{"compound": "chalcopyrite zinc germanium diarsenide", "space_group": "I-42d", "method": "PBEsol+D3(BJ)", "formation energy [eV/atom]": 0.0, "lab value": "formation enthalpy -73.2 kJ/mol, or -0.19 eV/atom"}
{"compound": "MgAl2O4", "space_group": "Cmcm", "method": "optB88-vdW", "remark": "doubtful: it includes the strain energy of another functional's geometry", "formation energy [eV/atom]": -3.3, "lab value": "MgAl2O4 (Fd-3m): formation enthalpy -2299 kJ/mol, or -3.404 eV/atom (298 K, NIST-JANAF thermochemical tables)"}
{"compound": "InGa3P2As2", "space_group": "Pm", "method": "AM05", "remark": "doubtful: it includes the strain energy of another functional's geometry", "formation energy [eV/atom]": -0.3}
{"compound": "aluminum orthoniobate (AlNbO4)", "space_group": "P2/c", "method": "HSE06", "formation energy [eV/atom]": -2.9}
{"compound": "HfZrPtS6", "space_group": "P3m1", "method": "r²SCAN+D3(BJ)", "formation energy [eV/atom]": -1.4}
{"compound": "Hg3ZnSeTe3", "space_group": "Pmm2", "method": "r²SCAN+SOC", "formation energy [eV/atom]": -0.3}
{"compound": "Cs2Ag2SeTe", "space_group": "P4mm", "method": "vdW-DF", "formation energy [eV/atom]": -0.8}
{"compound": "rhombohedral germanium(II) telluride", "method": "PET-MAD-S 1.6 (machine-learned potential)", "remark": "doubtful: it includes the strain energy of another functional's geometry", "formation energy [eV/atom]": 0.0, "lab value": "formation enthalpy -33.4 kJ/mol (298 K)"}
{"compound": "NbCuZn", "space_group": "P-6m2", "method": "revTPSS", "formation energy [eV/atom]": 0.0}
{"compound": "CaSc2O4", "space_group": "Fd-3m", "method": "SevenNet-l3i5+D3(BJ) (machine-learned potential)", "formation energy [eV/atom]": -3.5}
{"compound": "defect chalcopyrite cadmium aluminum sulfide", "method": "WC", "remark": "doubtful: it includes the strain energy of another functional's geometry", "formation energy [eV/atom]": -1.0}
{"compound": "Au2Al", "space_group": "P-62m", "method": "PBEsol", "formation energy [eV/atom]": -0.3, "lab value": "Au2Al (γ): formation enthalpy -0.3617 eV/atom"}
{"compound": "LiMgHgAs", "space_group": "F-43m", "method": "r²SCAN+D3(BJ)", "remark": "doubtful: it includes the strain energy of another functional's geometry", "formation energy [eV/atom]": -0.4}
{"compound": "BaLu2ZnSe5", "space_group": "I4/mcm", "method": "HSE06", "formation energy [eV/atom]": -1.7}
{"compound": "TiMoN2", "space_group": "Amm2", "method": "r2SCAN", "formation energy [eV/atom]": -1.2}
{"compound": "Bi4Te4SeS", "space_group": "P2/m", "method": "SevenNet-0+D3(BJ) (machine-learned potential)", "formation energy [eV/atom]": -0.3}
{"compound": "ordered Ge2.5Si0.5C", "space_group": "R3m", "method": "SG4", "formation energy [eV/atom]": 0.5}
{"compound": "In5AlGa2N8", "space_group": "Cm", "method": "r²SCAN+rVV10", "formation energy [eV/atom]": -0.4}
{"compound": "CsRb2Au3Sb2", "space_group": "R-3m", "method": "PET-OMAD-S+D3(BJ) (machine-learned potential)", "formation energy [eV/atom]": -0.4}
{"compound": "Sr6Te2S3Se", "space_group": "C2", "method": "r²SCAN+D4", "remark": "doubtful: it includes the strain energy of another functional's geometry", "formation energy [eV/atom]": -2.3}
{"compound": "In5As3S2O", "space_group": "Pmm2", "method": "SevenNet-l3i5 (machine-learned potential)", "formation energy [eV/atom]": -0.4}
{"compound": "HgSbO2I", "space_group": "P21/m", "method": "HSE06", "remark": "doubtful: it relaxed to a cell whose proportions differ from the given one's by over 8%", "formation energy [eV/atom]": -0.8}
{"compound": "Au4ZrS4", "space_group": "I-42m", "method": "PET-OMAD-S+D3(BJ) (machine-learned potential)", "formation energy [eV/atom]": -0.3}
{"compound": "ScYSe3", "space_group": "P21/m", "method": "r2SCAN", "formation energy [eV/atom]": -2.0}
{"compound": "SrPdH6", "space_group": "R-3m", "method": "PBEsol+SOC", "formation energy [eV/atom]": -0.3}
{"compound": "LaHBrI", "space_group": "P63mc", "method": "PET-MAD-S 1.6+D3(BJ) (machine-learned potential)", "formation energy [eV/atom]": -1.8}
{"compound": "In2Al5As6Bi", "space_group": "R3m", "method": "PET-OMAD-S (machine-learned potential)", "formation energy [eV/atom]": -0.3}
{"compound": "In3Ga3AlSb7", "space_group": "R3m", "method": "AM05", "remark": "doubtful: it includes the strain energy of another functional's geometry", "formation energy [eV/atom]": -0.1}
{"compound": "Ta2Mo2S7Se", "space_group": "P3m1", "method": "r²SCAN+rVV10", "formation energy [eV/atom]": -1.0}
{"compound": "Y6AlGaCN", "space_group": "F-43m", "method": "r2SCAN", "formation energy [eV/atom]": -0.9}
{"compound": "Mg3Cd3S5Se", "space_group": "P3m1", "method": "r2SCAN", "formation energy [eV/atom]": -1.2}
{"compound": "ScAgSe2", "space_group": "P3m1", "method": "PET-OMat-S (machine-learned potential)", "formation energy [eV/atom]": -1.1}